Computed values

Calculations on Ba<sub>2</sub>LaFe<sub>3</sub>O<sub>9</sub> in P-3m1 with DFT (LDA) yield a formation enthalpy of -2.49 eV atom⁻¹.
With WC, we obtain for SnGe in P63mc a V/N of 28.5 Å³/atom.
With PBE+D3(BJ), we obtain for zinc-blende ZnS in F-43m (remark: doubtful: it includes the strain energy of another functional's geometry) a total energy with respect to the R3m structure of -1.22 meV atom⁻¹.
With PBE+U, we obtain for CsCoMo<sub>2</sub>O<sub>8</sub> in P-1 a formation enthalpy of -1.96 eV atom⁻¹.
Calculations on neodymium cuprate in I4/mmm (ε<sub>biax</sub> = +0.75% in the (001) plane) with DFT (r2SCAN) yield a density of states N(E) averaged over approximately E<sub>F</sub> ± 0.2 eV of 1.241 states/eV per atom, a near-E<sub>F</sub> spin polarization of 93.34 %, a largest local magnetic moment (spin contribution) of 2.827 Bohr magnetons, a strain energy of 1.830 meV atom⁻¹ and a mean in-plane stress σ<sub>∥</sub> (positive = tensile) of 2.930 GPa. Experimentally, unstrained Nd2CuO4 (I4/mmm) has an ordered moment of 1.3 μB (for Nd, 0.4 K, neutron diffraction).
With DFT (r2SCAN), we obtain for RuNiGe<sub>2</sub> in Pmn2<sub>1</sub> a unit cell dimension a of 3.165 Å, a lattice parameter b of 5.593 Å, a c of 6.371 Å, a calculated density of 8.982 g/cc, a mean nearest-neighbor separation of 2.405 Å and a min. Ni–1NN distance of 2.418 Å.
Calculations on TaNbRu<sub>2</sub> in P4/mmm (ε<sub>biax</sub> = -3.6% in the (001) plane) with DFT (PBE) (remark: without LO-TO splitting) yield a highest-frequency Γ mode without LO–TO splitting of 194 cm^-1.
With HSE06@PBE, we obtain for sulphur in P3<sub>1</sub>21 a calculated band-gap energy of 2.76 eV. Experimentally, S (orthorhombic, Fddd) has a band gap of 2.6 eV.